Simulation summary

When cubic RaSnO3 (radium tin oxide) [Pm-3m, no. 221] is calculated with r2SCAN+rVV10, the volume is 14.5 Å³ per atom.

We ran r²SCAN on monoclinic V3Mn5Si16 (vanadium manganese silicide) [P21/m, no. 11] and found that its volume is 11.7 Å³ per atom.

When cubic CsH (cesium hydride) [Pm-3m, no. 221] is calculated with r2SCAN+rVV10, the volume is 26.6 Å³ per atom. Experimentally, CsH (Fm-3m) has a volume of 32.40 Å³/atom (diffraction).

We ran r²SCAN on TaPtAl [P63/mmc] and found that its volume is 15.8 Å³ per atom.

When hexagonal Ba3VSe5 (barium vanadium selenide) [P63/mcm, no. 193] is calculated with r2SCAN+rVV10, the volume is 27.6 Å³ per atom.

We ran r²SCAN on triclinic Mg7MnScGa8Al7O32 [P1, no. 1] and found that its volume is 9.9 Å³ per atom.

When orthorhombic Zn5Te4S [Imm2, no. 44] is calculated with HSEsol, the volume is 26.1 Å³ per atom.

When hexagonal Pd4V3Mo4N5 (palladium vanadium molybdenum nitride) [P-6m2, no. 187] is calculated with r²SCAN, the volume is 11.4 Å³ per atom.

When monoclinic LiLaYTaO6 [Pc, no. 7] is calculated with r²SCAN, the volume is 12.4 Å³ per atom.

When monoclinic Zn16PdSn7O32 (zinc palladium tin oxide) [C2/m, no. 12] is calculated with r2SCANh, the volume is 11.4 Å³ per atom.

We ran r²SCAN on trigonal NdSbSiO6 [P312, no. 149] and found that its volume is 12.3 Å³ per atom.

We ran r²SCAN on tetragonal Pt-Zn-Al compound Pt15Zn13Al4 [P4mm, no. 99] and found that its volume is 14.2 Å³ per atom.

We ran r²SCAN on α-NaAlO2 and found that its volume is 9.3 Å³ per atom.

We ran r²SCAN on tetragonal Li2YGe2 (lithium yttrium germanide) [I4/mmm, no. 139] and found that its volume is 18.6 Å³ per atom.

We ran r²SCAN on VRu3 [P21/m] and found that its volume is 13.5 Å³ per atom.

We ran HSE06 on rhombohedral Sr16Ti15TeO48 [R3m, no. 160] (spin-restricted) and found that its volume is 12.1 Å³ per atom.